First-principles data

| Crystal | Space group | Case | Theory | Remark | Result | experiment |
|---|---|---|---|---|---|---|
| HgCdPBr | Pmm2, orthorhombic | under uniaxial strain of +1% in the [010] direction | MACE-MPA-0 (machine-learned potential) | - | volume 31 Å³/atom | - |
| BiBaO$_{2}$Br | I4mm, tetragonal | under uniaxial strain of +2% in the [110] direction | PET-OMAD-S (machine-learned potential) | - | volume 22 Å³/atom | - |
| ordered Ga$_{0.75}$Al$_{0.25}$N | P$\bar{4}$3m, cubic | under uniaxial strain of +1% in the [111] direction | HSE06@PBE | - | computed energy gap 3.3 eV | Ga0.75Al0.25N (alloy, amorphous): optical gap = 4.1 eV (film, from transmission cutoff near 300 nm, UV-visible transmission) |
| ordered Ga$_{1.5}$Al$_{0.5}$O$_{3}$ | Cm, monoclinic | shear strain of +3% between the [100] and [010] directions | DFT-PBEsol | - | computed minimum direct band gap 2.503 eV | Ga1.5Al0.5O3 (alloy, monoclinic beta, C2/m): band gap = 5.15 eV (film, XPS energy loss onset) |
| Al4P3As | Amm2 | - | DFT-PBE | - | volume 21 Å³/atom | - |
| lutetium niobium selenide LuNbSe$_{4}$ | P$\bar{6}$m2, hexagonal | under biaxial strain of -0.5% in the (0001) plane | PBE+D3(BJ) | - | density of states within about 0.2 eV of the Fermi energy 1.042 states/eV per atom; strain energy E$_{s}$ 0.301 meV per atom; average in-plane normal stress (+ tensile, − compressive) -0.632 GPa | - |
| CuLaOSe | P4/nmm, tetragonal | - | DFT-PBEsol | - | lowest zone-centre optic mode frequency (negative when imaginary) 57.65 1/cm; average high-frequency dielectric constant 8.277; long-wavelength refractive index n$_{∞}$ averaged over polarisation directions 2.877 | - |
| Mn$_{3}$Al intermetallic | Fm$\bar{3}$m, cubic | - | DFT-PBE | not the ground state | elastic Debye temperature θ$_{D}$ 530.7 K | - |